GeTi2VO8 (Cmm2, orthorhombic) by LDA => computed widest gap near the Fermi level 0.697 eV, computed gap between filled and empty levels 0.000 eV
wurtzite carborundum by HSE06@PBE => computed widest gap near the Fermi level 3.224 eV, computed gap between filled and empty levels 3.224 eV; vs measured: band gap = 3.2 eV (2H)
AgBiS2 (R-3m), neutral Bi vacancy, 28-atom cell by r2SCAN+rVV10 => computed widest gap near the Fermi level 1.109 eV, computed gap between filled and empty levels 0.000 eV; vs measured: undoped AgBiS2 (alloy, Fm-3m): band gap = 0.98 eV (295 K, UV-Vis-NIR absorption)
magnesium zinc oxide (MgZnO2) (Pmc2_1, orthorhombic), neutral O-site vacancy (site 1 of 2), periodic cell with 32 atoms by vdW-DF-C09 => computed widest gap near the Fermi level 2.276 eV, computed gap between filled and empty levels 2.276 eV; vs measured: Mg0.5Zn0.5O (alloy): band gap = 4.5 eV (film, metastable solid solution)
cesium rubidium tin chloride (CsRbSnCl6) (F-43m, cubic), neutral Rb-site vacancy, periodic cell with 36 atoms by PBEsol => computed widest gap near the Fermi level 2.519 eV, computed gap between filled and empty levels 0.000 eV
In2GeSiO7 (Cm, monoclinic) by mBJ => computed widest gap near the Fermi level 4.723 eV, computed gap between filled and empty levels 4.723 eV
chalcopyrite MgSnAs2 by LDA => computed widest gap near the Fermi level 0.216 eV, computed gap between filled and empty levels 0.216 eV
SrH2 (strontium dihydride) (Fm-3m, cubic) by PW91 => computed widest gap near the Fermi level 0.931 eV, computed gap between filled and empty levels 0.931 eV
Pb6S5Se (P2/m, monoclinic) by HSE06@PBE => computed widest gap near the Fermi level 0.740 eV, computed gap between filled and empty levels 0.740 eV
Al2AsSb (Pmn2_1, orthorhombic), P atom occupying an As lattice site, on 1 of 8 sublattice sites by HSE06@PBE => computed widest gap near the Fermi level 1.401 eV, computed gap between filled and empty levels 1.401 eV
YTaO4 (yttrium orthotantalate) (P2_1, monoclinic), neutral Y self-interstitial, periodic cell with 24 atoms by PBE0@PBE => computed widest gap near the Fermi level 3.028 eV, computed gap between filled and empty levels 1.640 eV, net spin moment of the cell 1 μB, largest spin moment on one atom 0.345 μB; vs measured: undoped YTaO4 (phase not stated): optical gap = 5.0 eV (luminescence excitation spectrum)
HfSnS2Se2 (Pm, monoclinic), neutral Se-on-Sn antisite defect, periodic cell with 24 atoms by PBE+D3(BJ) => computed widest gap near the Fermi level 0.382 eV, computed gap between filled and empty levels 0.382 eV
gallium aluminum oxide (GaAl3O6) (R3, rhombohedral), neutral O-site vacancy (site 1 of 2), periodic cell with 40 atoms by HSE06@PBE => computed widest gap near the Fermi level 4.042 eV, computed gap between filled and empty levels 4.042 eV; vs measured: GaAl3O6 (alloy, R-3c): band gap = 7.88 eV (film, XPS energy-loss onset)
barium lanthanum tantalum oxide (Ba2LaTaO6) (R-3, rhombohedral), neutral Ba-site vacancy, periodic cell with 40 atoms by r2SCAN => computed widest gap near the Fermi level 4.110 eV, computed gap between filled and empty levels 0.000 eV
aluminum tantalum niobium oxide (Al4TaNb3O16) (Immm, orthorhombic), Sc atom occupying an Al lattice site (site 1 of 2), on 1 of 4 sublattice sites by PBE => computed widest gap near the Fermi level 1.713 eV, computed gap between filled and empty levels 1.713 eV
tin lead oxide (SnPbO2) (P4/nmm, tetragonal), neutral Pb-on-Sn antisite defect, periodic cell with 32 atoms by rev-vdW-DF2 => computed widest gap near the Fermi level 0.683 eV, computed gap between filled and empty levels 0.683 eV